DFT results

Ge1 Mo1 Ru1 (space group P-6m2) by DFT (r2SCAN) => heat of formation -0.1 eV per atom
LaPtZnAl2 (space group P4/nmm) by DFT (r2SCAN) => heat of formation -0.9 eV per atom
Ru1 Sn1 Y2 (space group P4/mmm) by DFT (r2SCAN) => heat of formation -0.6 eV per atom
As1 Ni2 Sc5 (space group I4/mcm) by DFT (r2SCAN) => heat of formation -0.6 eV per atom
ZrPd6Bi (space group P4/mmm) by DFT (r2SCAN) => heat of formation -0.5 eV per atom
Br4 Cs2 Sr1 (space group Cmce) by r²SCAN+rVV10 => heat of formation -2.2 eV per atom
AgPtSe4 (space group Imma) by r²SCAN+rVV10 => heat of formation -0.2 eV per atom
2H-TaS2 (space group P63/mmc) by r²SCAN+rVV10 => heat of formation -1.2 eV per atom; vs observed: formation enthalpy -354 kJ/mol (powder, Kubaschewski's thermochemical tables)
Br6 K1 Li1 Sb1 (space group P312) by r²SCAN+rVV10 => heat of formation -1.1 eV per atom
Hf3 Ru2 V1 (space group P4/mmm) by DFT (r2SCAN) => heat of formation -0.6 eV per atom
C<sub>6</sub>HCl<sub>4</sub>NO<sub>2</sub> (space group P-1) by r²SCAN+rVV10 => heat of formation -0.1 eV per atom
RuIrGa2 (space group Fm-3m) by DFT (r2SCAN) => heat of formation -0.5 eV per atom